{"formula": "triclinic copper tungstate", "case": "ε_biax = +1.2% in the (001) plane", "xc": "PBEsol", "average volume per atom [Å^3/atom]": 11.2, "expt.": "unstrained CuWO4 (P-1): volume = 11.10 Å³/atom (diffraction)"}
{"formula": "AlAsSiS", "sg": "P3m1", "xc": "PET-OMAD-S+D3(BJ) (machine-learned potential)", "remark": "doubtful: it relaxed to a cell whose proportions differ from the given one's by over 8%", "modulus of rigidity (Hill average) [GPa]": 25.08, "Young's modulus (Voigt–Reuss–Hill average) [GPa]": 62.38, "c11 [GPa]": 122.8, "c12 [GPa]": 27.17, "c13 [GPa]": 20.66, "c33 [GPa]": 38.88}